Simulation summary

transition-state theory on rev-vdW-DF2//r2SCAN+rVV10 predicts that the reaction O-H* + HfCl4 → O-HfCl3* + HCl on TiN(111), with a full layer of O in the places of the next N, and H on one O in three (0.93 nm² cell, gas at 10 Pa) (remark: this method missed its lab check on sticking probabilities; a higher saddle may lie on the way; includes a surface proton's move; other bonds change too) has a log10 of the net turnover frequency in s⁻¹ at 150 °C, neglecting competing reactions of 4.2, a log10 of the net turnover frequency in s⁻¹ at 250 °C, neglecting competing reactions of 4.1, a log10 of the net turnover frequency in s⁻¹ at 350 °C, neglecting competing reactions of 4.1 and a log10 of the net turnover frequency in s⁻¹ at 450 °C, neglecting competing reactions of 4.0.
optB88-vdW//rev-vdW-DF2 predicts that alpha-TiBr₃ (remark: has imaginary modes; open d shells are described poorly without a U; only collinear orders in a small cell were searched) has a net magnetic moment per f.u. of 1 μ_B and a maximum on-site magnetic moment of 0.91 μ_B.
HSE06 on r2SCAN+rVV10 geometries gives a slab model of the orthorhombic Pca21 ZrO₂ (011) surface (free-standing, 8 cation layers) (polar axis c, at +1.5% biaxial strain, with 1 × (OH⁻ added on the positive face and H⁺ added on the negative face) per 39 Å² cell) (remark: this method missed its lab check; sensitive to the arrangement of H; the k-mesh can miss a band edge) an ionisation energy from the bulk band edge (polarisation's positive face) of 8.15 eV and an ionization energy from the bulk VBM at the negative polar surface of 6.57 eV.
ωB97M-V without VV10//ωB97X-D3(BJ) gives gaseous SnCl(NH2)2 (name: diamidochlorotin) an electric dipole moment of 3.62 D.
r2SCAN+rVV10 gives the reaction [C2H3O2]* + HfCp(NMe2)3 → NMe2* + [C2H3O2]Hf(C5H5)(NMe2)2 (HfCp(NMe2)3 = (cyclopentadienyl)tris(dimethylamido)hafnium) at a full inhibitor layer of acetic acid (bound by AcOH + OH* → C2H3O2* + H2O; 3.4 per nm²) on a-SiO₂ slab with 4.1 surface OH per nm² (1.45 nm² cell) (remark: not checked against measurements; an unconfirmed saddle; one patch of a glass that a learned potential made; the slab has a lower form) a TS energy relative to separated reactants of 0.13 eV and an activation energy Ea referenced to the adsorbed state of 0.92 eV.
r2SCAN gives H interstitial in amorphous In-Zn-O (In:Zn = 1:1) (charge -1, with H bonded to Zn at 1.73 Å, In at 1.92 Å, and 2.78 Å from the nearest O) (remark: a learned potential made the glass; this method's wavenumbers just missed their lab check) a wavenumber of the stiffest harmonic H mode of 1422 cm^-1 and a Bader charge of H of -0.45 e.
HSE06 gives H_i defect in amorphous In-Ga-Zn oxide, cation ratio In:Ga:Zn = 5:1:3 (168-atom sample no. 2, Fermi level at the conduction band minimum, against ½H2) (remark: a learned potential made the glass; not checked against measurements) an E_form (q = +1, most stable site) of -1.66 eV and a defect formation energy at the lowest-energy site (q = -1, only the hydride counted for q = -1) of 0.37 eV.
B2GP-PLYP-D3(BJ)//ωB97X-D3(BJ) gives gaseous MoCl(CO)4 (name: tetracarbonylchloromolybdenum) (remark: not checked against measurements; a ground state's spin is unsure) an IE_ad of 8.00 eV.
r2SCAN-D4//ωB97X-D3(BJ) gives the gas-phase dissociation hfac → CF3C(O)CHCO + CF3 (parent molecule: the neutral radical of the hexafluoroacetylacetonato ligand) (remark: not checked against measurements) a BDE at 0 K of 0.86 eV.
non-spin-polarized r2SCAN+rVV10//rev-vdW-DF2 gives the surface reaction CH₃N(a) → CH₂N(a) + H(a) over RuAl(100) (remark: the same calculation in rev-vdW-DF2 missed its lab check; these minima needn't be the lowest) an activation barrier of the forward step, referenced to the local minimum just before the saddle point of 0.714 eV and a reverse Ea from the product-side minimum next to the TS of 0.250 eV.
B2GP-PLYP-D3(BJ)//ωB97X-D3(BJ) gives the gas-phase dissociative electron attachment e⁻ + SiCl2(OEt) → SiCl2⁻ + OEt (remark: not checked against measurements; a structure keeps a stray imaginary mode) a 0 K thermochemical threshold energy of 1.94 eV.
HSE06 (relaxed in HSE06) gives the nitrogen-on-oxygen substitutional defect in amorphous indium-gallium-zinc oxide (In:Ga:Zn molar ratio of 2:1:1) (at an O site originally bonded to Ga at 1.79 Å, Zn at 1.93 Å, In at 2.08 Å) (remark: a learned potential made the glass; not checked against measurements, and a related check on crystals missed; the RPA puts such levels lower in energy; one site in one model) a (-1/+1) transition level below the conduction band of 0.33 eV.
PBE0-D3(BJ) predicts that the gas-phase reaction SiF3(OSiH3) → SiF3 + OSiH3 (remark: not checked against measurements) has a bond-breaking enthalpy at 298 K of 571.6 kJ mol⁻¹ and a reaction entropy change at 298 K, 1 bar of 154 J/(mol K).
DD-PBE0 on HSE06 geometries predicts that the Gaᵢ defect in β-Ga₂O₃ (charge +2, spin 1/2, about Cs symmetry, nucleus: Ga with 4 O at 1.86 to 2.00 Å and 1 Ga at 2.49 Å, part of the defect, 2.49 Å from the atom with the most spin) (remark: this charge is never the stable one) has a ⁶⁹Ga nuclear quadrupole coupling eQV_zz/h of -21.0 MHz and an atomic spin population (Voronoi partitioning) of 0.177 electrons.
a collision-limit estimate on ωB97M-V//PBE0-D3(BJ) predicts that the gas-phase reaction Ru(CO)4(CNMe) → Ru(CO)3(CNMe) + CO (CNMe: methyl isocyanide) (remark: not checked against measurements) has an upper bound on log10(k∞/s⁻¹) at 200 °C of 4.6, an upper bound on log10(k∞/s⁻¹) at 300 °C of 7.0 and an upper bound on log10(k∞/s⁻¹) at 400 °C of 8.7.
r2SCAN+rVV10//rev-vdW-DF2 predicts that the decomposition of *CCHCHCCHC to *CHCCHCHC and *C on N-modified Rh(111) (N adatom coverage 4.0 nm⁻²) (1.01 nm² cell) (remark: the same calculation in rev-vdW-DF2 missed its lab check on clean surfaces' barriers; the layer rearranges into a higher form than its reference, and a lower one may exist; the slab's lower magnetic state isn't used) has an intrinsic activation energy of the surface step, from the adsorbed reactant of 1.63 eV, an activation barrier for the back reaction starting from separately adsorbed products of 1.28 eV and a difference in gas-referenced transition-state energy between the covered and clean surfaces (covered − clean) of 1.13 eV.
PBEsol gives Ag2ScAl in Fm-3m a lattice parameter a of 6.511 angstrom. Experiment gives it a = 6.564 Å.
B3LYP-D4/C-PCM with 12 explicit outer waters gives [Pd(C₂O₄)(H₂O)₂] (solvent: water) (square planar, singlet, ligand bound by 2 carboxyl O; ligand, in any protonation state: oxalate) a mean Pd–O_carboxyl distance of 2.006 angstrom, a mean Pd–O(H2O) bond length of 2.058 angstrom, a number of hydrogen bonds donated to outer-sphere water molecules of 4 and a number of hydrogen bonds donated to the solute by outer-shell water molecules of 5.
PBEsol + Boltzmann transport with a constant mean free path predicts that BaMg₂Si₂ in I4/mmm (r2SCAN structure) (remark: not checked against measurements) has a transverse ordinary magnetoresistance Δρ/ρ0 (three-axis mean, B × mean free path = 100 T·nm) of 3.3 %, a transverse ordinary magnetoresistance Δρ/ρ0 (three-axis mean, B × mean free path = 1000 T·nm) of 110 %, an orbital magnetoresistance with field parallel to current (average of three axes, B times mean free path = 100 T nm) of 0.98 % and an orbital magnetoresistance with field parallel to current (average of three axes, B times mean free path = 1000 T nm) of 13 %.
r2SCAN predicts that the N_{O} defect in argutite (GeO₂) has a nearest-neighbor N-Ge distance (charge state 0) of 1.92 angstrom and an off-centre displacement of the N atom at charge 0 of 0.02 angstrom.
r2SCAN ΔSCF gives the (Gaᵢ + B_{Ga}) complex in GaN (charge +1, atom: B with 1 N at 1.27 Å and 4 Ga at 1.93 to 2.46 Å, part of the defect) (remark: such values missed their lab check, which had only other elements) a B 1s core-level binding energy shift relative to substitutional B on the Ga site in charge state 0 of -1.10 eV, an initial-state term of ΔEB(B 1s) (reference: B on the Ga site, defect charge 0) of -1.09 eV and a final-state contribution to the B 1s core-level shift relative to B on the Ga site in charge state 0 of -0.01 eV.
ωB97X-D3(BJ) predicts that gaseous Ti(iPr)(OMe)3 (name: isopropyltrimethoxotitanium) has a zero point energy (ZPE) of 5.947 eV.
LDA gives rock salt Al0.75Sc0.25N with In on 2.08% of the cation sites (stress-free, one quasi-random Al35Sc12InN48 cell) (remark: the same calculation in r2SCAN+rVV10 missed its lab check) an energy above the wurtzite phase of 73.7 meV per formula unit.
r2SCAN gives a Zn atom (bonded to 4 O at 1.93 to 2.01 Å) in InGaZnO₄ (amorphous, low density, 5.53 g/cm³) (defect-free, quenched sample 1) (remark: such values missed their lab check; a learned potential made the glass) a ⁶⁷Zn NMR quadrupolar coupling parameter C_Q of 27.7 MHz and a quadrupolar asymmetry parameter ηQ of 0.60.